[r2SCAN+rVV10] O4 Rb3 Ta1 (Pnma) (remark: without LO-TO splitting): top zone-centre optical mode = 848 cm⁻¹
[DFT-HSE06] magnesium metaborate (MgB2O4) (Pbcn) (remark: without LO-TO splitting): top zone-centre optical mode = 1607 cm⁻¹
[r2SCAN+rVV10] PbC4O4 (C2/m) (remark: without LO-TO splitting): top zone-centre optical mode = 1796 cm⁻¹
[DFT-r2SCAN] LiTi2N3 (Immm) (remark: without LO-TO splitting): top zone-centre optical mode = 691 cm⁻¹
[DFT-r2SCAN] TiO2(B) (C2/m) (remark: without LO-TO splitting): top zone-centre optical mode = 850 cm⁻¹; vs experimental value: TiO2 (C2/m): highest zone-centre phonon 857 cm⁻¹ (nanostructure, Raman spectroscopy)
[DFT-r2SCAN] Ag1 Li1 Mo1 O4 (Imma) (remark: without LO-TO splitting): top zone-centre optical mode = 876 cm⁻¹
[r2SCAN+rVV10] Rb2 Te2 Zn1 (Pmmn) (remark: without LO-TO splitting): top zone-centre optical mode = 233 cm⁻¹
[r2SCAN+rVV10] Au1 Cd1 Cs1 Se2 (Cmme) (remark: without LO-TO splitting): top zone-centre optical mode = 233 cm⁻¹
[DFT-r2SCAN] Ca10 O25 P6 (P-6) (remark: without LO-TO splitting): top zone-centre optical mode = 1137 cm⁻¹
[DFT-HSE06] F1 Mo1 Na1 O3 (Pnma) (remark: without LO-TO splitting): top zone-centre optical mode = 1060 cm⁻¹
[r2SCAN+rVV10] lithium zirconium chloride (Li2ZrCl6) (P-31m) (remark: without LO-TO splitting): top zone-centre optical mode = 328 cm⁻¹
[DFT-r2SCAN] Hf3 La2 O9 (Pmc2_1) (remark: without LO-TO splitting): top zone-centre optical mode = 828 cm⁻¹
[DFT-r2SCAN] Cl3 Li1 Ra1 (I4/mcm) (remark: without LO-TO splitting): top zone-centre optical mode = 317 cm⁻¹
[r2SCAN+rVV10] Br1 I2 Rb1 (Pnma) (remark: without LO-TO splitting): top zone-centre optical mode = 170 cm⁻¹
[DFT-r2SCAN] ScSiO2(PO4) (P1) (remark: without LO-TO splitting): top zone-centre optical mode = 1144 cm⁻¹
[DFT-r2SCAN] Cs2 O4 Os1 (I-42d) (remark: without LO-TO splitting): top zone-centre optical mode = 885 cm⁻¹
[DFT-r2SCAN] lithium cyanamide (Li2CN2) (I4/mmm) (remark: without LO-TO splitting): top zone-centre optical mode = 2058 cm⁻¹; vs experimental value: highest zone-centre phonon 2035 cm⁻¹ (powder, diffuse-reflectance FTIR)
[DFT-PBEsol] O5 Sb2 Si1 (P2_1/c) (remark: without LO-TO splitting): top zone-centre optical mode = 987 cm⁻¹
[r2SCAN+rVV10] Cl2 Cs1 Cu2 I1 (P2_1/m) (remark: without LO-TO splitting): top zone-centre optical mode = 242 cm⁻¹
[DFT-r2SCAN] Lu1 S2 Tl1 (R-3m) (remark: without LO-TO splitting): top zone-centre optical mode = 283 cm⁻¹
[DFT-r2SCAN] K2 O6 Sb1 Ta1 (Fm-3m) (remark: without LO-TO splitting): top zone-centre optical mode = 887 cm⁻¹
[DFT-PBEsol] Li2O (Fm-3m) (remark: without LO-TO splitting): top zone-centre optical mode = 535 cm⁻¹; vs experimental value: highest zone-centre phonon 520 cm⁻¹ (antifluorite, powder, Raman spectroscopy)
[r2SCAN+rVV10] Au1 Na1 Se1 (Cmcm) (remark: without LO-TO splitting): top zone-centre optical mode = 231 cm⁻¹
[r2SCAN+D4] mercury peroxide (HgO2) (Pbca) (remark: without LO-TO splitting): top zone-centre optical mode = 850 cm⁻¹